compound; space group; case; method; remark; highest spin moment of any atom [Bohr magnetons]; experiment
Cu2CoMn3O8; P2/c; -; DFT (r2SCAN); -; 3.760; -
monoclinic KV3O8; P2_1/m, monoclinic; -; PBE+U; -; 0.000; -
monoclinic HfMoZrNbO8; P2, monoclinic; -; DFT (PBEsol); doubtful; 2.104; -
tetragonal Sr2RuSnO6; P4/mmm, tetragonal; pressure: 5 GPa; hybrid DFT (HSE06); -; 1.473; -
cubic Co2Sb2O7; Fd-3m, cubic; -; DFT (r2SCAN); -; 2.730; -
hexagonal CsMnI3; P6_3/mmc, hexagonal; -; DFT (PBEsol); -; 4.318; ordered moment 3.7 μB (for Mn, at a low temperature, by neutron scattering)
CaMn2Si2O8; P1; -; DFT (r2SCAN); -; 3.730; -
cubic SrRuO3; Pm-3m, cubic; -; WC; doubtful; 0.957; SrRuO3 (perovskite, Pnma): ordered moment 1.4 μB (for Ru, neutron diffraction)
alpha-NaMnO2; C2/m; -; DFT (PBE); -; 3.515; ordered moment 2.92 μB (for Mn)
orthorhombic FeAs2O6; Pmna, orthorhombic; -; PBE+U; -; 3.750; -
Mo3Fe2CoC; Fd-3m; -; DFT (PBE); -; 1.320; -
tetragonal Sr3HfMn2O9; P4/mmm, tetragonal; -; DFT (PBE); not the ground state; 2.711; -